Simulation summary

MACE-MPA-0 (machine-learned potential) run on tetragonal SnHgAu2Te4 (space group I-42m, #121) finished: lowest zone-center optical phonon frequency (negative if imaginary) = 18.53 cm-1
LDA run on tetragonal ZrSc2CuO (space group P4/mmm, #123) finished: volume = 15.5 Å³/atom
MACE-MPA-0 (machine-learned potential) run on orthorhombic Pd2Y2Ge (space group Immm, #71) finished: Voigt–Reuss–Hill shear modulus = 29.20 GPa, Hill-averaged Young's modulus = 79.08 GPa, ν_VRH = 0.354, longitudinal wave velocity of the polycrystalline aggregate = 4.196 km/s, transverse wave speed cT in a polycrystalline solid = 1.996 km/s, Debye temperature (elastic) = 242.3 K
SCAN+rVV10 run on rock-salt magnesium selenide (space group Fm-3m, #225), -2.25% uniaxial strain along [111], other dimensions held finished: calculated Eg^dir = 3.454 eV [measured: unstrained MgSe (zinc blende, F-43m): band gap = 4.05 eV (300 K)]
GFN1-xTB (tight binding) run on monoclinic ordered Si0.5Ge0.5 (space group C2/c, #15) finished: volume = 23.1 Å³/atom
GGA-PBEsol run on rhombohedral SnPd2Au2Sb (space group R3m, #160), on the lattice of Au2In2SnSb finished: out-of-plane (c-axis) ρλ product = 25.68 10⁻¹⁶ Ω m²
PBEsol+SOC run on Na2SnAs2 (space group P-3m1) finished: E_f = -0.13 eV per atom
r²SCAN run on monoclinic InAgAu4 (space group C2/m, #12) (remark: without LO-TO splitting) finished: ω_max(Γ) = 149 cm-1
GGA-PBEsol run on orthorhombic BiZnCaBaAs (space group Cmc21, #36) finished: highest phonon frequency at q = 0 for the cell used in the calculation = 214.5 cm-1
r2SCAN+D3(BJ) run on trigonal VMgCaI6 (space group P312, #149) finished: maximum spin magnetic moment on a single atom = 2.790 μB
LDA run on orthorhombic gallium arsenate (space group Cmmm, #65) finished: volume = 9.5 Å³/atom [measured: GaAsO4 (P3121): volume = 13.61 Å³/atom (173 K, diffraction)]
r2SCAN+rVV10 run on chalcopyrite SnCdSb2, +2.4% biaxial strain in the (100) plane finished: volume = 35.0 Å³/atom
GGA-PBEsol run on Cs2Ge2TeSeS4 (space group P1) finished: volume = 32.8 Å³/atom
r2SCAN+rVV10 run on tetragonal MnCuAgSiTe4 (space group I-4, #82) finished: volume = 28.4 Å³/atom
MACE-MPA-0 (machine-learned potential) run on trigonal TiV2SiC4 (space group P3m1, #156), +2.25% uniaxial strain along [0001] finished: lowest zone-center optical phonon frequency (negative if imaginary) = 90.98 cm-1
r2SCAN+D3(BJ)-ATM run on orthorhombic MgSrSe4 (space group I222, #23) finished: E_f = -1.20 eV per atom